DFT results

crystal	space group	case	experiment	theory	remark	atomic volume [A^3/atom]
calcite-type CNiO3	-	-	volume 8.98 Å³/atom (diffraction)	PBE	-	9.2
FePt	Pm-3m	-	FePt (P4/mmm): volume 13.70 Å³/atom (diffraction)	PBEsol	not the ground state	13.7
rock salt HfN	-	-	volume 11.53 Å³/atom (diffraction)	optB88-vdW	-	11.6
MoO8TaV	Cm	external pressure of 2.5 GPa	-	MACE-MPA-0 (machine-learned potential)	-	13.6
SiO2	P6222	-	volume 13.23 Å³/atom (diffraction)	PBE	-	14.0
Dion–Jacobson layered perovskite Ca2Nb3O10Rb	-	-	volume 13.88 Å³/atom (298 K, diffraction)	MACE-MPA-0 (machine-learned potential)	-	15.0
Ga3PSb2	P3m1	-	-	PBE	-	27.1
HfN4VZr2	P4mm	-	-	PBE	-	11.4
galena (PbS)	-	uniaxial strain ∥ [001]: -1.2%	unstrained PbS (Fm-3m): volume 25.98 Å³/atom (200 K, diffraction)	PBEsol	-	25.5
CoGePtSi	P21/m	-	-	PBE	-	14.2
Se4SnTeZn4	R3m	-	-	PET-OMat-S (machine-learned potential)	-	30.2
Co2NiSi6	I4/mmm	uniaxial strain ∥ [100]: -1%	-	PBE	-	12.9
cinnabar-type HgTe	-	external pressure of 0.5 GPa	HgTe (F-43m) at ambient pressure: volume 34.01 Å³/atom (diffraction)	WC	-	28.8
In4PSb3	Pmm2	-	-	LDA	-	31.3
CaMnPb2	I-4m2	+2% biaxial strain in the (001) plane	-	SevenNet-l3i5 (machine-learned potential)	-	27.0
Cl6Cs2Ti	Fm-3m	external pressure of 6 GPa	Cl6Cs2Ti (Fm-3m) at ambient pressure: volume 29.64 Å³/atom (diffraction)	r2SCAN	-	24.4
HfNbS8V2	P2/m	-	-	LDA	-	17.4
Al2GaN3	P3m1	under biaxial strain of +0.75% in the (10-10) plane	-	PET-OMat-S (machine-learned potential)	-	11.1
Al12Hf3Sc	P4mm	uniaxial strain ∥ [001]: -2%	-	SevenNet-l3i5 (machine-learned potential)	-	17.2
In8SSe6Te	Cm	-	-	PBE+D3(BJ)	-	29.7
FeMo4Sm9	P63/mmc	-	-	PBE	-	25.3
Co2Zr	Fd-3m	under biaxial strain of +0.5% in the (001) plane	unstrained Co2Zr (Fd-3m): volume 13.89 Å³/atom (diffraction)	r2SCAN	-	13.4
CdCoO3	R-3	-	-	PBE	-	11.3
Li2SeO	P63mc	-	-	WC	-	13.5